{"formula": "tetragonal dimolybdenum boride", "sg": "I4/mcm, no. 140", "xc": "PBEsol", "volume per atom [Å^3/atom]": 12, "observed": "volume = 12.15 Å³/atom (diffraction)"}
{"formula": "triclinic IFCl2", "sg": "P-1, no. 2", "xc": "HSE06+D3(BJ)", "formation energy per atom [eV atom⁻¹]": -0.7}
{"formula": "cubic Sr2UCoO6", "sg": "Fm-3m, no. 225", "xc": "PBEsol", "remark": "doubtful", "DOS near EF (about ±0.2 eV) [states/eV per atom]": 0.544, "spin polarisation near the Fermi level [%]": -85.89, "maximum site-projected spin moment [μ_B]": 2.363}
{"formula": "tetragonal Na4TeO5", "sg": "I4, no. 79", "case": "+1% (110) biaxial strain, out-of-plane dimension fixed", "xc": "PBEsol", "calculated bandgap [eV]": 1.7}
{"formula": "tetragonal Nb5Se4", "sg": "I4/m, no. 87", "xc": "r²SCAN", "DOS near EF (about ±0.2 eV) [states/eV per atom]": 0.512}
{"formula": "monoclinic TaNb3AsP3", "sg": "Cm, no. 8", "case": "at 15 gigapascals", "xc": "PET-OMat-S (machine-learned potential)", "volume per atom [Å^3/atom]": 15}
{"formula": "cubic ZrIn6", "sg": "Fm-3m, no. 225", "xc": "PBEsol", "volume per atom [Å^3/atom]": 25}
{"formula": "hexagonal Zr6IrSe2", "sg": "P-62m, no. 189", "xc": "PBEsol", "remark": "doubtful: the k-mesh, or the interpolation on it, may be too coarse", "DOS near EF (about ±0.2 eV) [states/eV per atom]": 0.571}
{"formula": "orthorhombic Ag3Sn", "xc": "r²SCAN", "unit-cell edge length a [angstrom]": 4.819, "b [angstrom]": 6.045, "c-axis lattice parameter [angstrom]": 5.170, "volumetric mass density [g/cm3]": 9.754, "mean NN distance [angstrom]": 2.952, "minimum first-shell coordination distance d_min of Sn [angstrom]": 2.966, "observed": "a = 4.78, b = 5.968, c = 5.184 Å (diffraction, on the paper's own axes), density = 9.93 g/cm³ (Cu3Ti type (oP8))"}
{"formula": "cubic HfNbMnFe", "sg": "F-43m, no. 216", "xc": "PET-OMat-S (machine-learned potential)", "speed of sound (longitudinal, polycrystalline) [km/s]": 5.271, "isotropic aggregate VS [km/s]": 2.748, "ΘD (elastic) [K]": 371.9}
{"formula": "hexagonal TaCu2Al", "sg": "P63/mmc, no. 194", "xc": "EAM (force field)", "Hill-averaged shear modulus GH [GPa]": 19.38, "isotropic Young's modulus in the Voigt–Reuss–Hill (VRH) scheme [GPa]": 54.37, "stiffness matrix element C11 [GPa]": 110.7, "stiffness matrix element C12 [GPa]": 91.61, "stiffness matrix element C13 [GPa]": 66.37, "stiffness matrix element C33 [GPa]": 178.0}
{"formula": "chromium gallium carbide MAX phase", "sg": "P63/mmc, no. 194", "case": "(0001) biaxial strain, ε = -3%", "xc": "optPBE-vdW", "volume per atom [Å^3/atom]": 11}
{"formula": "tetragonal Y3Pd2Mg", "sg": "P4/mmm, no. 123", "xc": "HSE06", "DOS near EF (about ±0.2 eV) [states/eV per atom]": 0.662}
{"formula": "orthorhombic NbV2C", "sg": "Cmcm, no. 63", "xc": "PBEsol", "calculated bandgap [eV]": 0.0}
{"formula": "perovskite potassium zinc fluoride", "sg": "Pm-3m, no. 221", "case": "(110) biaxial strain, ε = +1.2%", "xc": "PBEsol", "remark": "without LO-TO splitting", "ω_max(Γ) [cm^-1]": 421, "observed": "KZnF3 (Pm-3m): highest zone-centre phonon = 408 cm⁻¹ (at room temperature, by infrared reflectivity, on a single crystal)"}
{"formula": "tetragonal LaIr2Ga2", "sg": "I4/mmm, no. 139", "xc": "SOGGA", "DOS near EF (about ±0.2 eV) [states/eV per atom]": 0.456}
{"formula": "tetragonal CsNa2VSe4", "sg": "I-42m, no. 121", "xc": "PBEsol", "formation energy per atom [eV atom⁻¹]": -0.9}
{"formula": "MnZrO3", "sg": "R3c", "case": "-0.75% biaxial strain in the (0001) plane", "xc": "r²SCAN", "magnetization M [μB per atom]": 0.0}
{"formula": "hexagonal SiHBr3", "sg": "P63, no. 173", "xc": "LDA", "remark": "without LO-TO splitting", "ω_max(Γ) [cm^-1]": 2230}
{"formula": "HgCu5", "sg": "P-62m", "xc": "r²SCAN", "volume per atom [Å^3/atom]": 13}
{"formula": "tetragonal V2Pb", "sg": "I4/mmm, no. 139", "xc": "r²SCAN", "volume per atom [Å^3/atom]": 17}
{"formula": "tetragonal LuBiO4", "sg": "I41/amd, no. 141", "xc": "MS-PBEl", "electron effective mass [m₀]": 0.19}
{"formula": "orthorhombic Ba2SrY3Ag3Sn3", "sg": "Imm2, no. 44", "case": "(100) biaxial strain, ε = -2%", "xc": "r²SCAN", "volume per atom [Å^3/atom]": 29}
{"formula": "C5H6O2", "sg": "P21/c", "xc": "rVV10", "remark": "doubtful: two programs disagree under rVV10", "volume per atom [Å^3/atom]": 9, "observed": "volume = 9.14 Å³/atom (163 K, diffraction)"}
{"formula": "C15 ZrCr2", "sg": "Fd-3m", "case": "+3% biaxial strain in the (111) plane, other dimensions held", "xc": "r²SCAN", "mean NN distance [angstrom]": 2.674, "minimum first-shell coordination distance d_min of Zr [angstrom]": 2.956, "longest Zr–neighbour distance in the first coordination sphere [angstrom]": 3.149}
{"formula": "rhombohedral Y2Sb2Te3", "sg": "R-3m, no. 166", "xc": "r2SCAN+rVV10", "formation energy per atom [eV atom⁻¹]": -0.3}
{"formula": "orthorhombic Rb2CuAgHfTe4", "sg": "C222, no. 21", "case": "at 2 gigapascals", "xc": "HSE06", "volume per atom [Å^3/atom]": 32}
{"formula": "rhombohedral NiCu3Al3", "sg": "R3m, no. 160", "xc": "PBEsol", "DOS near EF (about ±0.2 eV) [states/eV per atom]": 0.404}
{"formula": "SbSeCl", "sg": "P63mc", "xc": "QSGW", "calculated bandgap [eV]": 2.0}
{"formula": "rhombohedral Y2C3N6", "sg": "R-3c, no. 167", "case": "(0001) biaxial strain, ε = +2.4%", "xc": "HSE06", "unit-cell edge length a [angstrom]": 6.613, "c-axis lattice parameter [angstrom]": 29.25, "volumetric mass density [g/cm3]": 2.679, "mean NN distance [angstrom]": 1.428, "minimum first-shell coordination distance d_min of Y [angstrom]": 2.354, "longest Y–neighbour distance in the first coordination sphere [angstrom]": 2.406}
{"formula": "stannite Cu2HgSiTe4", "sg": "I-42m", "case": "at 4 GPa", "xc": "evGW@r2SCAN", "calculated direct gap Eg,dir [eV]": 0.774}
{"formula": "tetragonal AuGaTe2", "sg": "I-42d, no. 122", "xc": "PBEsol", "volume per atom [Å^3/atom]": 30}